| Compound | Space group | Theory | Result | experiment |
|---|---|---|---|---|
| Co₃H | P6₃22, #182 | r2SCAN | magnetic moment 1.26 μB per atom | - |
| BaSiOS₂ | P2₁, #4 | r²SCAN+rVV10 | volume 23.9 Å³ per atom | - |
| K₂MnSiSe₄ | I4̄2m, #121 | r2SCAN | largest site-resolved magnetic moment 4.34 Bohr magnetons; magnetisation μ0M 0.00 T; energetic preference for ferromagnetism over the lowest-lying alternative ordering -10.5 meV per magnetic atom | - |
| Li₂NbF₆ | P3̄1m, #162 | PBE | volume 11.4 Å³ per atom | volume = 10.95 Å³/atom (diffraction) |